Heusler MgNi₂Sb (compare: mixture) was studied in RPBE, where its V_0 (RPBE) equals 15.25 Å3/atom and its RPBE formation energy equals -0.207 eV per atom. As measured, MgNi2Sb (Fm-3m) has a volume of 13.84 Å³/atom (diffraction).

Ba₃CeNiO₆ in R3̄c (compare: mixture) was studied in RPBE, where its V_0 (RPBE) equals 17.15 Å3/atom, its RPBE formation energy equals -2.338 eV per atom and its largest atomic magnetic moment calculated with the RPBE functional equals 1.50 μ_B.

BaSrZr₂O₆ in Imm2 (compare: mixture) was studied in RPBE, where its V_0 (RPBE) equals 15.00 Å3/atom and its RPBE formation energy equals -3.092 eV per atom.

GdTa₄C₅ in R3̄m (compare: mixture) was studied in RPBE, where its V_0 (RPBE) equals 12.20 Å3/atom, its RPBE formation energy equals -0.490 eV per atom and its largest atomic magnetic moment calculated with the RPBE functional equals 6.82 μ_B.

Within RPBE, ZrTi₂Si₆ in Cmcm (compare: mixture) is found to have a V_0 (RPBE) of 15.49 Å3/atom and a RPBE formation energy of -0.546 eV per atom.

Within RPBE, double perovskite Ca₃WO₆ (compare: structure) is found to have a V_0 (RPBE) of 13.60 Å3/atom and a RPBE formation energy of -2.638 eV per atom. In experiments on Ca3WO6 (P21/c), the volume is 12.91 Å³/atom (diffraction) and the formation enthalpy is -2930.5 kJ/mol (298 K).

Cd₂SnS₄ in Imma (compare: mixture) was studied in RPBE, where its V_0 (RPBE) equals 24.85 Å3/atom and its RPBE formation energy equals -0.438 eV per atom.

Ru4Pt4Sb in Cmmm (compare: mixture) was studied in RPBE, where its V_0 (RPBE) equals 16.52 Å3/atom and its RPBE formation energy equals -0.078 eV per atom.

Within RPBE, cubic Laves phase CaNi₂ (compare: elements) is found to have a V_0 (RPBE) of 16.16 Å3/atom, a RPBE formation energy of -0.161 eV per atom and a largest atomic magnetic moment calculated with the RPBE functional of 0.00 μ_B.

Within RPBE, LiMgSbO₄ in C2/m (compare: mixture) is found to have a V_0 (RPBE) of 11.19 Å3/atom and a RPBE formation energy of -1.761 eV per atom.

Within RPBE, MnPO₃F in P6₃mc (compare: mixture) is found to have a V_0 (RPBE) of 13.19 Å3/atom, a RPBE formation energy of -1.982 eV per atom and a largest atomic magnetic moment calculated with the RPBE functional of 4.29 μ_B.

Within RPBE, LiBiSe₂ in P3̄m1 (compare: structure) is found to have a V_0 (RPBE) of 25.78 Å3/atom and a RPBE formation energy of -0.651 eV per atom.

Rb₂LiAlF₆ in Fm3̄m (compare: structure) was studied in RPBE, where its V_0 (RPBE) equals 15.08 Å3/atom and its RPBE formation energy equals -3.030 eV per atom.

Within RPBE, YNi₂Ge₂ in I4/mmm (compare: unasked) is found to have a V_0 (RPBE) of 16.71 Å3/atom and a RPBE formation energy of -0.665 eV per atom.

CaAl2O4 in P21/m (compare: mixture) was studied in RPBE, where its V_0 (RPBE) equals 10.93 Å3/atom and its RPBE formation energy equals -2.824 eV per atom. As measured, CaAl2O4 (P21/c) has a volume of 12.76 Å³/atom (diffraction). As measured, CaAl2O4 (orthorhombic) has a formation enthalpy of -2326 kJ/mol.

Rb2KScF6 in R3 (compare: structure) was studied in RPBE, where its V_0 (RPBE) equals 21.89 Å3/atom and its RPBE formation energy equals -3.203 eV per atom. When Rb2KScF6 (P21/c) is measured, the volume is 18.17 Å³/atom (150 K, diffraction).